Calculated properties

We ran r2SCAN on substitutional vanadium on the W site in W2RhCo (I4/mmm, tetragonal) (substitution level 1/16) and found that its density of electronic states g(E) within roughly 0.4 eV on either side of the Fermi level is 0.570 states/eV per atom.
We ran LDA on a neutral S antisite on the Te site (site 2 of 2) in ordered WS1.5Te0.5 (P3m1, trigonal) (36-atom host supercell, chemical potentials taken from the elemental phases) (remark: doubtful: it includes the strain energy of another functional's geometry) and found that its E_form is -1.64 eV.
In the lab, ZnGeAs2 (I-42d) shows a volume of 22.40 Å³/atom (diffraction). We ran PET-MAD-S 1.6 (machine-learned potential) on chalcopyrite zinc germanium diarsenide (I-42d, tetragonal) and found that its atomic volume is 22.6 Å³/atom.
We ran HSE06 on HgZn2S3 (Imm2, orthorhombic) and found that its atomic volume is 21.8 Å³/atom.
When TiGeO4 (P21212, orthorhombic) is calculated with PBEsol, the calculated widest band gap in the vicinity of the Fermi level is 2.152 eV and the calculated energy separation between the highest filled and lowest empty states is 2.152 eV.
We ran PBEsol on Ba2V5O9 (P4/mmm, tetragonal) and found that its density of electronic states g(E) within roughly 0.4 eV on either side of the Fermi level is 0.389 states/eV per atom.
We ran PBEsol on CaZnSbH (R-3m, rhombohedral) (remark: without LO-TO splitting) and found that its maximum zone-center phonon frequency (no LO-TO splitting) is 1307 1/cm.
We ran PBEsol on a neutral Ni vacancy (15-fold site) in dinickel boride (Pnma, orthorhombic) (24-atom supercell) and found that its density of electronic states g(E) within roughly 0.4 eV on either side of the Fermi level is 0.556 states/eV per atom.
When a (101) slab of Hf5Ru4Co (P4/mmm, tetragonal) (film thickness 9.4 Å) is calculated with r2SCAN, the γ_surf is 2.77 J/m2.
When the (001) surface of In2Te (C2/m) (12.4 Å film) is calculated with HSE06 (remark: doubtful: it includes the strain energy of another functional's geometry), the γ_surf is -0.08 J/m2.
We ran PBEsol+D3(BJ)+U on a (11-20) slab of Ce2N2Se (P-3m1, trigonal) (film thickness 7.8 Å) (remark: doubtful: it includes the strain energy of another functional's geometry) and found that its γ_surf is 1.61 J/m2.
When a (10-10) slab of Ti6N2O (P-31m, trigonal) (film thickness 4.5 Å) is calculated with PBEsol, the work function Φ is 3.34 eV.
When a (110) slab of Ag2MnCr2S6 (C2/m, monoclinic) (film thickness 10.1 Å) is calculated with HSE06, the largest single-site spin moment (m_max) is 3.580 Bohr magnetons.
When a neutral H interstitial in ordered Ta0.5Nb0.5C (P-1, triclinic) (32-atom host supercell, chemical potentials taken from the elemental phases) is calculated with r2SCAN, the E_form is 1.88 eV.
When undoped MgGeP2 (sphalerite, F-43m) is measured, the band gap is 2.0 eV. When substitutional Ni on the Ge site in magnesium germanium diphosphide (I-42d, tetragonal) (substitution level 1/8) is calculated with DSH (remark: doubtful: a hybrid seldom loses a moment, so this one has probably kept a false state from its start), the calculated widest band gap in the vicinity of the Fermi level is 1.256 eV, the calculated energy separation between the highest filled and lowest empty states is 0.000 eV, the net spin magnetization integrated over the cell is 0.000 Bohr magnetons and the largest single-site spin moment (m_max) is 0.949 Bohr magnetons.
When Ir substituting for Co (site 3 of 3) in CoPd (P3m1) (16.7% Ir) is calculated with PBEsol+DMFT, the max. long-lived d moment (PM state) is 1.792 Bohr magnetons and the highest instantaneous on-site magnetic moment of the d electrons is 1.958 Bohr magnetons.
When PbSn3Te4 (Cmmm, orthorhombic) is calculated with WC, the bulk modulus B is 50 GPa.
When substitutional C on the N site (site 2 of 5) in In3Ga3N5As (P3m1, trigonal) (substitution level 1/20) is calculated with LDA (remark: doubtful: it includes the strain energy of another functional's geometry), the ΔE_sub is 2.55 eV.
Measurements on Ni0.75Pt0.25 (alloy) find a saturation moment per atom of 0.44 μB. When PtNi3 (I4/mmm, tetragonal) is calculated with optB88-vdW, the net magnetic moment μ is 0.56 μB per atom.
When substitutional Zn on the Ag site in LaPt4Ag (F-43m, cubic) (substitution level 1/8) is calculated with r2SCAN, the ΔE_sub is -0.30 eV.
We ran MS1 on substitutional Ge on the Si site in CoPdSi (P4/nmm, tetragonal) (substitution level 1/8) (remark: doubtful: it includes the strain energy of another functional's geometry) and found that its ΔE_sub is 0.44 eV.
When substitutional Cu on the Cr site (8-fold site) in Cr3Au5 (Cmmm, orthorhombic) (with 16.7% copper) is calculated with MS0 (remark: not the ground state), the density of electronic states g(E) within roughly 0.4 eV on either side of the Fermi level is 0.529 states/eV per atom, the degree of spin polarisation around EF is 35.64 %, the net spin magnetization integrated over the cell is 21.19 Bohr magnetons and the largest single-site spin moment (m_max) is 3.830 Bohr magnetons.
When a neutral Ga vacancy (5-fold site) in Sr2Pt4NiGa3 (P-4m2, tetragonal) (30-atom host supercell, chemical potentials taken from the elemental phases) is calculated with HSE06 (remark: doubtful: it includes the strain energy of another functional's geometry), the E_form is 1.60 eV.
When ZrTiGe (I4/mmm, tetragonal) is calculated with PBEsol+DMFT, the max. long-lived d moment (PM state) is 0.335 Bohr magnetons, the highest instantaneous on-site magnetic moment of the d electrons is 1.666 Bohr magnetons and the effective mass enhancement is 1.252.
We ran PBEsol on a (10-10) slab of La6RuSn2 (P-62m, hexagonal) (film thickness 21.8 Å) and found that its density of electronic states g(E) within roughly 0.2 eV on either side of the Fermi level is 1.155 states/eV per atom.
When substitutional Cd on the Sn site in La2Ga2Sn (P4/mbm, tetragonal) (substitution level 1/6) is calculated with MS0 (remark: doubtful: it includes the strain energy of another functional's geometry), the ΔE_sub is 0.67 eV.
We ran r2SCAN on Sc substituting for Ti (site 1 of 2) in hexagonal BaTiO3 (P63/mmc) (1 in 6) and found that its unit-cell edge length a is 5.771 Å, its c is 14.11 Å and its ΔV/V (per-atom volumes) is 2.695 %.
When ordered Mg0.75Hg0.25Se (Pmn21, orthorhombic) is calculated with vdW-DF-cx, the calculated widest band gap in the vicinity of the Fermi level is 1.812 eV and the calculated energy separation between the highest filled and lowest empty states is 1.812 eV.
We ran r2SCAN on the (100) surface of CaMg5La2 (I4/mmm) (5.0 Å film) (remark: doubtful: the cells may differ in a second way, such as a distortion that only some of them made, so their differences needn't come from the stated change) and found that its γ_surf is 0.69 J/m2.
We ran PBEsol on a (110) slab of BaScAgS2Se (Cmcm, orthorhombic) (film thickness 3.8 Å) and found that its ionization potential (IP) is 4.52 eV.
We ran HSE06 on a (100) slab of V6Mo (C2/m, monoclinic) (film thickness 4.4 Å) and found that its work function Φ is 3.76 eV.
When substitutional In on the Cd site in ordered Cd0.25Zn0.75Se0.75Te0.25 (R3m, rhombohedral) (substitution level 1/4) is calculated with HSE06, the calculated widest band gap in the vicinity of the Fermi level is 1.391 eV and the calculated energy separation between the highest filled and lowest empty states is 0.000 eV.